Within PET-OMAD-S (machine-learned potential), SnSi5C2Ge4 in Pm, monoclinic is found to have an E_form of 0.23 eV per atom.
strontium scandium titanium oxide (SrSc2TiO6) in R3, rhombohedral was studied in RPBE, where its E_form equals -3.27 eV per atom.
Within LAK, Cs2SiF6 in Fm-3m, cubic (remark: doubtful: it includes the strain energy of another functional's geometry) is found to have an E_form of -3.44 eV per atom. In experiments on it, the formation enthalpy is -2801 kJ/mol, or -3.226 eV/atom (298 K).
Mo2SeTe3 in P3m1, trigonal was studied in PBEsol (remark: doubtful: it includes the strain energy of another functional's geometry), where its E_form equals -0.39 eV per atom.
Within WC, beta-Si3N4 is found to have an E_form of -1.34 eV per atom. In experiments on it, the formation enthalpy is -828 kJ/mol (powder, 298.15 K, fluorine combustion calorimetry).
Within MACE-MPA-0 (machine-learned potential), vanadium rhenium selenide (VReSe4) in P-6m2, hexagonal (remark: doubtful: it includes the strain energy of another functional's geometry) is found to have an E_form of -0.36 eV per atom.
hafnium zirconium nitride (HfZr3N4) in P4/mmm, tetragonal was studied in PBEsol, where its E_form equals -1.95 eV per atom.
Within PBE, calcium magnesium fluoride (CaMgF4) in P4/mmm, tetragonal is found to have an E_form of -3.77 eV per atom.
lutetium scandium selenide (Lu3Sc5Se) in P-62m, hexagonal was studied in r2SCAN+SOC (remark: doubtful: it includes the strain energy of another functional's geometry), where its E_form equals -0.41 eV per atom.
CdB2CGe in Pmn21, orthorhombic was studied in PBE (remark: doubtful: it includes the strain energy of another functional's geometry), where its E_form equals 0.55 eV per atom.
Within PBE, zirconium titanium oxide (Zr3TiO8) in Amm2, orthorhombic is found to have an E_form of -3.25 eV per atom.
Within LDA, tantalum lead sulfide (Ta3PbS6) in P63/mcm, hexagonal is found to have an E_form of -1.23 eV per atom.
Within LDA, HfTi3S4O4 in Cmmm, orthorhombic is found to have an E_form of -2.52 eV per atom.
YAlSi in Cmcm was studied in PBEsol, where its E_form equals -0.69 eV per atom.
Bi2SeTe2 in R-3m, rhombohedral was studied in LDA (remark: doubtful: it includes the strain energy of another functional's geometry), where its E_form equals -0.27 eV per atom. Measurements on it find a formation enthalpy of -101.6 kJ/mol (powder, 298 K, EMF of concentration cells).
aluminum zirconium tantalum carbide (AlZrTaC3) in C2/c, monoclinic was studied in PBE, where its E_form equals -0.36 eV per atom.